DFT results

With DFT (PBE), we obtain for SnPbGe2 (R3m, #160) a density ρ of 6.171 g/cm³, an average distance from each atom to its closest neighbor of 2.717 Å, an a-axis length of 4.474 Å, a c-axis lattice parameter of 21.95 Å and an average Sn-site bond length (4 nearest neighbors) of 2.716 Å.

Calculations on Ge7Sn (Pmn21) with DFT (r2SCAN) yield a density ρ of 5.351 g/cm³, an average distance from each atom to its closest neighbor of 2.482 Å, an a-axis length of 4.084 Å, a unit cell dimension b of 13.47 Å, a c-axis lattice parameter of 7.075 Å and an average Sn-site bond length (4 nearest neighbors) of 2.595 Å.

Calculations on wurtzite ZnSe with DFT (PBEsol) yield a density ρ of 5.345 g/cm³, an average distance from each atom to its closest neighbor of 2.441 Å, an a-axis length of 3.980 Å, a c-axis lattice parameter of 6.539 Å and an average Zn-site bond length (4 nearest neighbors) of 2.442 Å. Experimentally, it has a density of 5.26 g/cm³ (wurtzite, 300 K) and a = 4.003, c = 6.54 Å (wurtzite).

Calculations on VTiC (R3m, #160) with DFT (PBE) yield a density ρ of 5.072 g/cm³, an average distance from each atom to its closest neighbor of 2.049 Å, an a-axis length of 3.013 Å, a c-axis lattice parameter of 13.84 Å and an average V-site bond length (3 nearest neighbors) of 2.016 Å.

With DFT (PBEsol), we obtain for NbW2HfO8 (P2/m, #10) a density ρ of 9.147 g/cm³, an average distance from each atom to its closest neighbor of 1.991 Å, an a-axis length of 4.920 Å, a unit cell dimension b of 2.879 Å, a c-axis lattice parameter of 9.833 Å and an angle between the a and c axes of the conventional cell of 90.89 deg.

Calculations on ScCuS2 (I-42d, #122) with DFT (PBE) yield a density ρ of 3.374 g/cm³, an average distance from each atom to its closest neighbor of 2.370 Å, an a-axis length of 5.460 Å, a c-axis lattice parameter of 11.40 Å and an average Sc-site bond length (4 nearest neighbors) of 2.462 Å.

With DFT (PBEsol), we obtain for FeCuBr4 (Cmmm, #65) a density ρ of 5.058 g/cm³, an average distance from each atom to its closest neighbor of 2.484 Å, an a-axis length of 8.437 Å, a unit cell dimension b of 9.394 Å, a c-axis lattice parameter of 3.637 Å and an average Br-site bond length (3 nearest neighbors) of 2.578 Å.

With DFT (PBEsol), we obtain for FeRuSc2O6 (R3, #146) a density ρ of 5.276 g/cm³, an average distance from each atom to its closest neighbor of 1.999 Å, an a-axis length of 5.161 Å, a c-axis lattice parameter of 14.03 Å and an average Sc-site bond length (6 nearest neighbors) of 2.113 Å.

Calculations on InCuKS3 (Imm2, #44) with DFT (PBE) yield a density ρ of 3.908 g/cm³, an average distance from each atom to its closest neighbor of 2.445 Å, an a-axis length of 3.890 Å, a unit cell dimension b of 4.770 Å, a c-axis lattice parameter of 14.36 Å and an average K-site bond length (7 nearest neighbors) of 3.084 Å.

With PBE+D3(BJ), we obtain for Ga4GeS8 (C2/m, #12) a density ρ of 3.740 g/cm³, an average distance from each atom to its closest neighbor of 2.309 Å, an a-axis length of 15.60 Å, a unit cell dimension b of 3.621 Å, a c-axis lattice parameter of 11.61 Å and an angle between the a and c axes of the conventional cell of 124.6 deg.

With DFT (r2SCAN), we obtain for ordered In0.25Al0.75Sb (Pmm2, #25) a density ρ of 4.780 g/cm³, an average distance from each atom to its closest neighbor of 2.717 Å, an a-axis length of 4.553 Å, a unit cell dimension b of 6.064 Å, a c-axis lattice parameter of 8.592 Å and an average In-site bond length (5 nearest neighbors) of 2.917 Å.

With DFT (r2SCAN), we obtain for CuMgO2 (P-6m2, #187) a density ρ of 4.604 g/cm³, an average distance from each atom to its closest neighbor of 2.013 Å, an a-axis length of 3.486 Å, a c-axis lattice parameter of 4.107 Å and an average Cu-site bond length (4 nearest neighbors) of 2.023 Å.

Calculations on PtGe4Se2Te3 (Cm, #8) with DFT (PBEsol) yield a density ρ of 7.530 g/cm³, an average distance from each atom to its closest neighbor of 2.751 Å, an a-axis length of 6.947 Å, a unit cell dimension b of 4.025 Å, a c-axis lattice parameter of 16.35 Å and an angle between the a and c axes of the conventional cell of 98.16 deg.

With DFT (PBE), we obtain for Cs3IBr2 (P-6m2, #187) a density ρ of 3.538 g/cm³, an average distance from each atom to its closest neighbor of 3.750 Å, an a-axis length of 5.169 Å, a c-axis lattice parameter of 13.90 Å and an average I-site bond length (6 nearest neighbors) of 3.876 Å.

Calculations on SnPbAs2 (R3m, #160) with PBE+D3(BJ) yield a density ρ of 5.857 g/cm³, an average distance from each atom to its closest neighbor of 2.668 Å, an a-axis length of 4.176 Å, a c-axis lattice parameter of 26.80 Å and an average Sn-site bond length (4 nearest neighbors) of 2.665 Å.

With DFT (PBEsol), we obtain for ordered Sn0.25Ge1.75Pb (Cm, #8) a density ρ of 6.863 g/cm³, an average distance from each atom to its closest neighbor of 2.580 Å, an a-axis length of 16.24 Å, a unit cell dimension b of 4.294 Å, a c-axis lattice parameter of 10.49 Å and an angle between the a and c axes of the conventional cell of 105.7 deg.

With DFT (PBEsol), we obtain for YAl2Ge2 (P-3m1) a density ρ of 4.686 g/cm³, an average distance from each atom to its closest neighbor of 2.621 Å, an a-axis length of 4.247 Å, a c-axis lattice parameter of 6.536 Å and an average Y-site bond length (6 nearest neighbors) of 2.966 Å. In the lab, it shows a = 4.205, c = 6.699 Å (diffraction).

With DFT (r2SCAN), we obtain for Hf3NbO8 (Cmmm) a density ρ of 9.921 g/cm³, an average distance from each atom to its closest neighbor of 2.170 Å, an a-axis length of 7.116 Å, a unit cell dimension b of 10.03 Å, a c-axis lattice parameter of 3.547 Å and an average Nb-site bond length (8 nearest neighbors) of 2.166 Å.

With DFT (PBEsol), we obtain for ordered Ta0.5Nb0.5Sb (Pc, #7) a density ρ of 10.38 g/cm³, an average distance from each atom to its closest neighbor of 2.770 Å, an a-axis length of 5.226 Å, a unit cell dimension b of 5.228 Å, a c-axis lattice parameter of 6.598 Å and an angle between the a and c axes of the conventional cell of 113.3 deg.

Calculations on AuCl (P42/ncm) with PBE+D3(BJ) yield a density ρ of 7.841 g/cm³ and an a-axis length of 4.278 Å. When AuCl (orthorhombic) is measured, the density is 7.6 g/cm³ (298 K).

With DFT (r2SCAN), we obtain for Li2GeS3 (Cmc21, #36) a density ρ of 2.485 g/cm³, an average distance from each atom to its closest neighbor of 2.263 Å, an a-axis length of 11.74 Å, a unit cell dimension b of 6.785 Å, a c-axis lattice parameter of 6.131 Å and an average Li-site bond length (4 nearest neighbors) of 2.443 Å.

With DFT (PBEsol), we obtain for SnZnEu (Immm, #71) a density ρ of 7.830 g/cm³, an average distance from each atom to its closest neighbor of 2.820 Å, an a-axis length of 4.617 Å, a unit cell dimension b of 7.551 Å, a c-axis lattice parameter of 8.177 Å and an average Sn-site bond length (3 nearest neighbors) of 2.754 Å.

Calculations on ThCr2Si2-type Ir2LuSi2 with DFT (PBEsol) yield a density ρ of 12.89 g/cm³, an average distance from each atom to its closest neighbor of 2.507 Å, an a-axis length of 4.022 Å, a c-axis lattice parameter of 9.807 Å and an average Lu-site bond length (16 nearest neighbors) of 3.124 Å. When it is measured, a = 4.031, c = 9.807 Å (powder X-ray diffraction of crushed crystals).

Calculations on ordered ZrS0.5Se1.5 (P3m1, #156) with PBE+D3(BJ) yield a density ρ of 5.273 g/cm³, an average distance from each atom to its closest neighbor of 2.641 Å, an a-axis length of 3.710 Å, a c-axis lattice parameter of 11.92 Å and an average Zr-site bond length (6 nearest neighbors) of 2.653 Å.

With DFT (PBEsol), we obtain for Cu2ZnTiS4 (Pmn21) a density ρ of 4.158 g/cm³, an average distance from each atom to its closest neighbor of 2.272 Å, an a-axis length of 7.457 Å, a unit cell dimension b of 6.402 Å, a c-axis lattice parameter of 6.166 Å and a shortest Cu nearest-neighbor distance of 2.257 Å.

With DFT (PBEsol), we obtain for NiRb2F6 (Fm-3m, #225) (+1% (001) biaxial strain) a density ρ of 3.814 g/cm³, an average distance from each atom to its closest neighbor of 2.056 Å, a smallest first-neighbour distance of fluorine of 1.789 Å, a maximum distance from F to its first-shell neighbors of 1.790 Å and a (001) out-of-plane strain of -0.869 %.

Calculations on Sn (Cmce, #64) with DFT (PBE) yield a density ρ of 7.048 g/cm³, an average distance from each atom to its closest neighbor of 3.247 Å, an a-axis length of 10.42 Å, a unit cell dimension b of 6.641 Å, a c-axis lattice parameter of 6.468 Å and an average Sn-site bond length (first coordination sphere) of 3.348 Å. When Sn (phase not stated) is measured, the density is 7.3 g/cm³ (293 K, higher of two allotrope values).

With DFT (PBEsol), we obtain for Sb3NTe3 (P-62m, #189) a density ρ of 6.269 g/cm³, an average distance from each atom to its closest neighbor of 2.506 Å, an a-axis length of 7.652 Å, a c-axis lattice parameter of 3.980 Å and an average Sb-site bond length (first coordination sphere) of 2.029 Å.

With DFT (PBEsol), we obtain for Cu3Ag2Se4 (P-43m, #215) (+0.8% (001) biaxial strain) a density ρ of 6.318 g/cm³, an average distance from each atom to its closest neighbor of 2.486 Å, a smallest first-neighbour distance of selenium of 2.479 Å, a maximum distance from Se to its first-shell neighbors of 2.498 Å and a (001) out-of-plane strain of -1.244 %.

Calculations on Pb2SiN4 (Imma, #74) with DFT (PBEsol) yield a density ρ of 9.198 g/cm³, an average distance from each atom to its closest neighbor of 2.011 Å, an a-axis length of 6.224 Å, a unit cell dimension b of 6.425 Å, a c-axis lattice parameter of 9.003 Å and an average Pb-site bond length (first coordination sphere) of 2.231 Å.

Calculations on ordered Sn0.5Si0.5O2 (P321, #150) with DFT (PBEsol) yield a density ρ of 2.987 g/cm³, an average distance from each atom to its closest neighbor of 1.749 Å, a c-axis lattice parameter of 9.583 Å and an average Sn-site bond length (4 nearest neighbors) of 1.939 Å.

With DFT (PBEsol), we obtain for ZrGeO4 (Cmmm, #65) a density ρ of 5.676 g/cm³, an average distance from each atom to its closest neighbor of 1.945 Å, an a-axis length of 6.542 Å, a unit cell dimension b of 6.675 Å, a c-axis lattice parameter of 3.053 Å and an average Zr-site bond length (6 nearest neighbors) of 2.071 Å.